formula & space group & case & functional & result & lab value \\
\hline
GeSi$_2$N$_4$ & Cc & +1% uniaxial strain along [010] & DFT (PBE) & lattice constant a 6.542 Å; lattice constant b 9.486 Å; lattice constant c 5.713 Å; density 4.217 g/cm³; mean distance to the nearest neighbour 1.764 Å; shortest distance from Si to its first shell of neighbours 1.729 Å & - \\
HoCr2Fe10 & Immm & - & DFT (PBE) & lattice constant a 4.660 Å; lattice constant b 8.329 Å; lattice constant c 8.418 Å & - \\
In$_3$BiO$_6$ & R3 & - & DFT (PBEsol) & lattice constant a 5.644 Å; lattice constant c 14.70 Å; density 7.976 g/cm³; mean distance to the nearest neighbour 2.157 Å; shortest distance from In to its first shell of neighbours 2.119 Å; longest distance from In to its first shell of neighbours 2.263 Å & - \\
Ga$_2$Ca & P6$_3$/mmc & at 0.5 GPa & DFT (PBE) & lattice constant a 4.508 Å; lattice constant c 7.341 Å; density 4.615 g/cm³; mean distance to the nearest neighbour 2.791 Å; shortest distance from Ca to its first shell of neighbours 3.011 Å; longest distance from Ca to its first shell of neighbours 3.671 Å & Ga2Ca (P63/mmc) at ambient pressure: a = 4.471, c = 7.392 Å (Guinier powder XRD) \\
InGaAsSb & Cm & +2% biaxial strain in the (010) plane & DFT (PBE) & lattice constant a 16.63 Å; lattice constant b 4.315 Å; lattice constant c 10.66 Å; density 5.159 g/cm³; mean distance to the nearest neighbour 2.639 Å; shortest distance from Sb to its first shell of neighbours 2.681 Å & - \\
BiHg$_2$K$_2$Sb & P-6m2 & - & DFT (PBEsol) & lattice constant a 4.880 Å; lattice constant c 10.23 Å; density 6.378 g/cm³; mean distance to the nearest neighbour 3.131 Å; shortest distance from Sb to its first shell of neighbours 2.818 Å; longest distance from Sb to its first shell of neighbours 2.818 Å & - \\
Mn2FeSi12 & P-1 & - & DFT (PBE) & lattice constant a 5.615 Å; lattice constant b 6.078 Å; lattice constant c 14.39 Å & - \\
ZnCdSe$_2$ & P6$_3$mc & +1.5% biaxial strain in the (0001) plane & DFT (PBEsol) & lattice constant a 4.192 Å; lattice constant c 13.52 Å; density 5.421 g/cm³; mean distance to the nearest neighbour 2.505 Å; shortest distance from Se to its first shell of neighbours 2.445 Å; longest distance from Se to its first shell of neighbours 2.631 Å & - \\